Computed values

SnPbSSe (P2/m, no. 10) | MACE-MPA-0 (machine-learned potential) | GH: 21.59 GPa | modulus of elasticity (Hill average): 56.47 GPa | Poisson's ratio (Hill): 0.308 | longitudinal acoustic velocity (polycrystalline average): 3.445 km s⁻¹ | transverse acoustic velocity vT in polycrystalline form: 1.816 km s⁻¹ | Debye temperature from elastic wave velocities: 199.8 K
Sn2Zn4SSe5 (Cm, no. 8) | PET-MAD-S 1.6 (machine-learned potential) | GH: 12.35 GPa | modulus of elasticity (Hill average): 33.64 GPa | Poisson's ratio (Hill): 0.362 | longitudinal acoustic velocity (polycrystalline average): 3.376 km s⁻¹ | transverse acoustic velocity vT in polycrystalline form: 1.571 km s⁻¹ | Debye temperature from elastic wave velocities: 178.7 K
CrPt5 (P4/mmm, no. 123) | MACE-MPA-0 (machine-learned potential) | GH: 70.20 GPa | modulus of elasticity (Hill average): 191.4 GPa | single-crystal elastic constant C11: 352.2 GPa | single-crystal elastic constant C12: 142.4 GPa | single-crystal elastic constant C13: 197.5 GPa | single-crystal elastic constant C33: 318.2 GPa
EuSe2 (I4/mmm, no. 139) | MACE-MPA-0 (machine-learned potential) | GH: 26.67 GPa | modulus of elasticity (Hill average): 67.90 GPa | total energy with respect to the P4/nmm structure: 9.14 meV per atom | Poisson's ratio (Hill): 0.273 | longitudinal acoustic velocity (polycrystalline average): 3.563 km s⁻¹ | transverse acoustic velocity vT in polycrystalline form: 1.990 km s⁻¹
Fe2Se3 (R-3, no. 148) | MACE-MPA-0 (machine-learned potential) | GH: 29.58 GPa | modulus of elasticity (Hill average): 69.49 GPa | single-crystal elastic constant C11: 83.06 GPa | single-crystal elastic constant C12: 14.74 GPa | single-crystal elastic constant C13: 21.22 GPa | single-crystal elastic constant C33: 47.54 GPa
Mo7Ru (Im-3m), on the lattice of V7Ru | MACE-MPA-0 (machine-learned potential) | GH: 120.4 GPa | modulus of elasticity (Hill average): 334.6 GPa | single-crystal elastic constant C11: 636.5 GPa | single-crystal elastic constant C12: 435.0 GPa | single-crystal elastic constant C44: 135.7 GPa | Poisson's ratio (Hill): 0.389
Al6SbAs5 (R3, no. 146) | MACE-MPA-0 (machine-learned potential) | GH: 33.11 GPa | modulus of elasticity (Hill average): 86.66 GPa | single-crystal elastic constant C11: 121.4 GPa | single-crystal elastic constant C12: 57.10 GPa | single-crystal elastic constant C13: 44.75 GPa | single-crystal elastic constant C33: 144.7 GPa
LiZrNiIn (P4/nmm, no. 129) | MACE-MPA-0 (machine-learned potential) | GH: 36.68 GPa | modulus of elasticity (Hill average): 94.36 GPa | single-crystal elastic constant C11: 134.6 GPa | single-crystal elastic constant C12: 22.84 GPa | single-crystal elastic constant C13: 56.51 GPa | single-crystal elastic constant C33: 124.5 GPa
Mg3BeZn2S6 (Cm) | PET-OMAD-S (machine-learned potential) | GH: 25.04 GPa | modulus of elasticity (Hill average): 66.68 GPa | Poisson's ratio (Hill): 0.331 | longitudinal acoustic velocity (polycrystalline average): 5.936 km s⁻¹ | transverse acoustic velocity vT in polycrystalline form: 2.981 km s⁻¹ | Debye temperature from elastic wave velocities: 367.4 K
Au2PSe (R-3m, no. 166) | PET-MAD-S 1.6 (machine-learned potential) | GH: 20.32 GPa | modulus of elasticity (Hill average): 57.52 GPa | single-crystal elastic constant C11: 145.6 GPa | single-crystal elastic constant C12: 91.87 GPa | single-crystal elastic constant C13: 105.7 GPa | single-crystal elastic constant C33: 124.6 GPa
Sr2ZrTiO6 (C2/m, no. 12) | PBEsol | GH: 65.05 GPa | modulus of elasticity (Hill average): 173.1 GPa | Poisson's ratio (Hill): 0.330 | longitudinal acoustic velocity (polycrystalline average): 6.924 km s⁻¹ | transverse acoustic velocity vT in polycrystalline form: 3.485 km s⁻¹
RhCuAl4 (C2/m, no. 12) | PET-OMat-S (machine-learned potential) | GH: 53.56 GPa | modulus of elasticity (Hill average): 140.5 GPa | Poisson's ratio (Hill): 0.312 | longitudinal acoustic velocity (polycrystalline average): 6.075 km s⁻¹ | transverse acoustic velocity vT in polycrystalline form: 3.176 km s⁻¹ | Debye temperature from elastic wave velocities: 435.8 K
C3H3BrN2O3 (P21/m) | rVV10 | GH: 6.79 GPa | modulus of elasticity (Hill average): 17.61 GPa | Poisson's ratio (Hill): 0.296
TiCuNiGa (F-43m, no. 216) | PET-OMat-S (machine-learned potential) | GH: 46.37 GPa | modulus of elasticity (Hill average): 126.2 GPa | single-crystal elastic constant C11: 173.0 GPa | single-crystal elastic constant C12: 140.0 GPa | single-crystal elastic constant C44: 89.77 GPa | Poisson's ratio (Hill): 0.361
In5AsSb4 (I-4) | PBEsol | GH: 21.09 GPa | modulus of elasticity (Hill average): 54.71 GPa | single-crystal elastic constant C11: 68.57 GPa | single-crystal elastic constant C12: 30.49 GPa | single-crystal elastic constant C13: 35.59 GPa | single-crystal elastic constant C33: 63.92 GPa
Mg2Y2O5 (P6_3/mmc, no. 194), in the Mg2Sc2O5 lattice | MACE-MPA-0 (machine-learned potential) | GH: 38.82 GPa | modulus of elasticity (Hill average): 109.8 GPa | single-crystal elastic constant C11: 318.8 GPa | single-crystal elastic constant C12: 277.2 GPa | single-crystal elastic constant C13: 128.3 GPa | single-crystal elastic constant C33: 273.4 GPa
LiCa2AgCl6 (R3, no. 146) | PET-MAD-S 1.6 (machine-learned potential) | GH: 11.48 GPa | modulus of elasticity (Hill average): 30.83 GPa | single-crystal elastic constant C11: 47.00 GPa | single-crystal elastic constant C12: 26.00 GPa | single-crystal elastic constant C13: 25.73 GPa | single-crystal elastic constant C33: 45.90 GPa
Ge3SeTe2 (P3m1, no. 156) | PET-OMAD-S (machine-learned potential) | GH: 25.39 GPa | modulus of elasticity (Hill average): 63.16 GPa | single-crystal elastic constant C11: 91.29 GPa | single-crystal elastic constant C12: 24.29 GPa | single-crystal elastic constant C13: 28.80 GPa | single-crystal elastic constant C33: 44.12 GPa
CsAuHgS2 (Cmme, no. 67) | PBEsol | GH: 4.95 GPa | modulus of elasticity (Hill average): 13.66 GPa | Poisson's ratio (Hill): 0.379 | longitudinal acoustic velocity (polycrystalline average): 1.907 km s⁻¹ | transverse acoustic velocity vT in polycrystalline form: 0.841 km s⁻¹
RbCuSe (P6_3/mmc, no. 194) | PET-MAD-S 1.6 (machine-learned potential) | GH: 23.54 GPa | modulus of elasticity (Hill average): 58.27 GPa | single-crystal elastic constant C11: 89.45 GPa | single-crystal elastic constant C12: 28.80 GPa | single-crystal elastic constant C13: 15.41 GPa | single-crystal elastic constant C33: 51.54 GPa
Rb5AgO2Te (P4/mmm, no. 123) | r2SCAN | GH: 9.66 GPa | modulus of elasticity (Hill average): 25.23 GPa | single-crystal elastic constant C11: 39.16 GPa | single-crystal elastic constant C12: 8.57 GPa | single-crystal elastic constant C13: 13.84 GPa
NaCl | SevenNet-0 (machine-learned potential) | GH: 13.86 GPa | modulus of elasticity (Hill average): 35.22 GPa | single-crystal elastic constant C11: 48.98 GPa | single-crystal elastic constant C12: 13.87 GPa | single-crystal elastic constant C44: 11.83 GPa | Poisson's ratio (Hill): 0.271; vs expt.: shear modulus 14.7 GPa (295 K, Voigt-Reuss-Hill average of measured elastic constants), Young's modulus 39.96 GPa, C11 48.7 GPa (cubic, single crystal, 298 K), C12 12.9 GPa (rock salt, single crystal, bending and torsion), C44 12.84 GPa (halite, single crystal, 298 K), Poisson's ratio 0.255 (NaCl structure, polycrystal, 298 K, Voigt-Reuss-Hill average of single-crystal constants, from single-crystal elastic constants)
Nb6Pd7 (R-3m, no. 166) | PET-OMat-S (machine-learned potential) | GH: 62.40 GPa | modulus of elasticity (Hill average): 167.8 GPa | single-crystal elastic constant C11: 283.7 GPa | single-crystal elastic constant C12: 139.3 GPa | single-crystal elastic constant C13: 117.6 GPa | single-crystal elastic constant C33: 302.8 GPa
Ta2FeCo2 (Immm, no. 71) | SevenNet-l3i5 (machine-learned potential) | GH: 43.14 GPa | modulus of elasticity (Hill average): 120.8 GPa | Poisson's ratio (Hill): 0.401 | longitudinal acoustic velocity (polycrystalline average): 4.485 km s⁻¹ | transverse acoustic velocity vT in polycrystalline form: 1.827 km s⁻¹ | Debye temperature from elastic wave velocities: 257.0 K
TaRhCoZn (F-43m, no. 216) | PET-OMat-S (machine-learned potential) (remark: doubtful: the cell is unstable against strain in DFT) | GH: 51.40 GPa | modulus of elasticity (Hill average): 141.9 GPa | single-crystal elastic constant C11: 221.5 GPa | single-crystal elastic constant C12: 184.9 GPa | single-crystal elastic constant C44: 99.39 GPa | Poisson's ratio (Hill): 0.380
Rb2Si3Te5 (C2/m, no. 12) | PET-MAD-S 1.6 (machine-learned potential) | GH: 7.66 GPa | modulus of elasticity (Hill average): 20.39 GPa | Poisson's ratio (Hill): 0.331 | longitudinal acoustic velocity (polycrystalline average): 2.663 km s⁻¹ | transverse acoustic velocity vT in polycrystalline form: 1.340 km s⁻¹ | Debye temperature from elastic wave velocities: 137.1 K
La2GeBr2 (P-3m1, no. 164) | rev-vdW-DF2 | GH: 15.17 GPa | modulus of elasticity (Hill average): 38.08 GPa | single-crystal elastic constant C11: 65.41 GPa | single-crystal elastic constant C12: 21.82 GPa | single-crystal elastic constant C13: 15.33 GPa
TlSe-type TlInS2 (I4/mcm) | PET-OMAD-S (machine-learned potential) | GH: 13.80 GPa | modulus of elasticity (Hill average): 36.03 GPa | single-crystal elastic constant C11: 49.63 GPa | single-crystal elastic constant C12: 15.30 GPa | single-crystal elastic constant C13: 16.09 GPa | single-crystal elastic constant C33: 94.76 GPa
WPd4 (R-3m) | PET-OMat-S (machine-learned potential) | GH: 54.84 GPa | modulus of elasticity (Hill average): 149.8 GPa | single-crystal elastic constant C11: 273.6 GPa | single-crystal elastic constant C12: 178.8 GPa | single-crystal elastic constant C13: 109.2 GPa | single-crystal elastic constant C33: 326.6 GPa
CuInSe2 (Ima2, no. 46), Ima2 atomic arrangement | PBEsol | GH: 21.38 GPa | modulus of elasticity (Hill average): 57.47 GPa | maximum phonon frequency at Γ (simulation cell): 223.1 cm-1 | ΔE relative to the P-4m2 configuration: 24.89 meV per atom | Poisson's ratio (Hill): 0.344 | longitudinal acoustic velocity (polycrystalline average): 3.932 km s⁻¹; vs expt.: CuInSe2 (I-42d): shear modulus 21.81 GPa (polycrystal, 295 K, from pulse-echo speeds of sound), Poisson's ratio 0.35 (polycrystal, 295 K, from pulse-echo speeds of sound); CuInSe2 (chalcopyrite, I-42d): Young's modulus 68.8 GPa (ultrasound); CuInSe2 (diamond-like, I-42d): longitudinal speed of sound 3.77 km/s (literature experiment)
PdS6Br2 (P-1, no. 2) | rev-vdW-DF2 | GH: 11.35 GPa | modulus of elasticity (Hill average): 28.93 GPa | Poisson's ratio (Hill): 0.274 | reciprocal of the direction-averaged inverse hole effective mass: 1.234 m_e
Cs2BaTe2 (Ibam, no. 72) | PET-OMAD-S+D3(BJ) (machine-learned potential) | GH: 2.46 GPa | modulus of elasticity (Hill average): 6.93 GPa | Poisson's ratio (Hill): 0.406 | longitudinal acoustic velocity (polycrystalline average): 1.911 km s⁻¹ | transverse acoustic velocity vT in polycrystalline form: 0.759 km s⁻¹ | Debye temperature from elastic wave velocities: 68.97 K